Crystal	Space group	Theory	Result	observed
SrSiS3	No. 14	r2SCAN+rVV10	valence-band separation E_v1 − E_v2 0.00 eV	-
Zn3Rh4Ge	No. 166	r²SCAN	N_4d(E_F) of Rh in states/(eV·Rh atom) 0.42; N_3d(E_F) of Zn in states/(eV·Zn atom) 0.013; N_4s(E_F) of Ge in states/(eV·Ge atom) 0.022; N_4p(E_F) of Ge in states/(eV·Ge atom) 0.14	-
Co5LiS8	No. 216	r²SCAN	Im ε_inter at ħω = 0.5 eV 23; Im ε_inter at ħω = 0.75 eV 6.0; Im ε_inter at ħω = 1 eV 22; Im ε_inter at ħω = 1.25 eV 15; Im ε_inter at ħω = 1.5 eV 9.4; Im ε_inter at ħω = 2 eV 10	-
La5PdTe4	I4/mmm	r2SCAN+rVV10	V/N 32.7 A^3/atom	-
Au5Ag4Pd	No. 123	r²SCAN	ρλ along the worst axis 13.7 ×10⁻¹⁶ Ω m²	-
Mn3FeCr2(PO4)6	P1	r2SCAN+U	ΔE_hull 77 meV/atom; density 3.53 g/cm3	-
Pt3Fe2	No. 43	r²SCAN	μ_0M 1.24 T; Fermi-level spin polarization -51 %	-
Rh4WMg3	No. 123	r²SCAN	average atomic basin volume of magnesium from Bader analysis 5.0 Å3; average atomic basin volume of tungsten from Bader analysis 14.4 Å3; average atomic basin volume of rhodium from Bader analysis 21.9 Å3	-
GaInRh	No. 189	r²SCAN	electric field gradient (EFG) V_zz at indium nuclei 3.81 ×10²¹ V/m²; indium electric field gradient (EFG) asymmetry parameter 0.95; unsigned quadrupole coupling constant (QCC) of In 71.1 MHz; highest-frequency In NQR line 10.9 MHz; electric field gradient (EFG) V_zz at gallium nuclei -5.09 ×10²¹ V/m²; gallium electric field gradient (EFG) asymmetry parameter 0.09	-
C4H10NO5P	No. 2	HSE06	calculated E_g (direct) 7.81 eV; calculated E_g (with SOC) 7.79 eV	-
Zn2Ba2AsPO	No. 8	r²SCAN	ΔE_hull 37 meV/atom; cohesion energy 3.70 eV per atom; density 5.65 g/cm3	-
SrP2O6	No. 4	r²SCAN	V/N 14.2 A^3/atom	SrP2O6 (P21/c): volume = 13.76 Å³/atom (diffraction)
Ni4LaAs2	No. 166	r²SCAN	Im ε_inter at ħω = 0.5 eV 55; Im ε_inter at ħω = 0.75 eV 45; Im ε_inter at ħω = 1 eV 27; Im ε_inter at ħω = 1.25 eV 23; Im ε_inter at ħω = 1.5 eV 17; Im ε_inter at ħω = 2 eV 14	-
NpTl5Se4	No. 12	r2SCAN+rVV10	m(Np) 3.70 μB	-
Mg2Cu3Ge2	C2/m	r²SCAN	real part of the dielectric constant at a wavelength of 633 nm -8.1; imaginary part of the dielectric function at 633 nm 23	-
Ra2LuB2O6Cl	No. 11	r²SCAN	V/N 16.4 A^3/atom	-